First-principles data

| compound | symmetry | case | functional | remark | result | measured |
|---|---|---|---|---|---|---|
| MnAs (manganese arsenide) | P63/mmc | same cell size and shape as MnSb | LAK | - | density of states within about 0.2 eV of the Fermi level 0.338 states/eV per atom; mean Fermi velocity 5.826 10⁵ m/s; spin polarisation near the Fermi level 27.47 %; largest spin moment on one atom 4.085 μB | unstrained MnAs (P63/mmc): ordered moment 3.3 μB (for Mn, 4 K, neutron diffraction) |
| Hf4TaN5 (hafnium tantalum nitride) | I4/mmm | - | PBE | doubtful | density of states within about 0.2 eV of the Fermi level 0.326 states/eV per atom | - |
| intermetallic Li4CoZnIn2 | R3m | - | PBEsol | - | density of states within about 0.2 eV of the Fermi level 0.451 states/eV per atom | - |
| Sn3GeC2 | Imm2 | - | PBE | - | density of states within about 0.2 eV of the Fermi level 0.300 states/eV per atom | - |
| L12 TaCo3 | - | biaxially strained by -1.5% in the (110) plane | BLYP | - | density of states within about 0.2 eV of the Fermi level 0.998 states/eV per atom; mean Fermi velocity 2.517 10⁵ m/s; energy relative to the unstrained cell 7.882 meV/atom; mean in-plane stress, positive in tension -6.853 GPa | - |
| intermetallic Ru2Ni | Fm-3m | same cell size and shape as Fe2Ni | PBEsol | - | density of states within about 0.2 eV of the Fermi level 1.456 states/eV per atom; mean Fermi velocity 3.853 10⁵ m/s; largest spin moment on one atom 0.000 μB; Drude plasma energy (mean over directions) 7.644 eV; resistivity times mean free path, ρλ (mean over directions) 4.125 10⁻¹⁶ Ω m² | - |
| TiReGe | P-62m | - | PBE | - | density of states within about 0.2 eV of the Fermi level 0.237 states/eV per atom | - |
| PtCuGe2 (platinum copper germanide) | Pnnm | - | r²SCAN | - | density of states within about 0.2 eV of the Fermi level 0.317 states/eV per atom | - |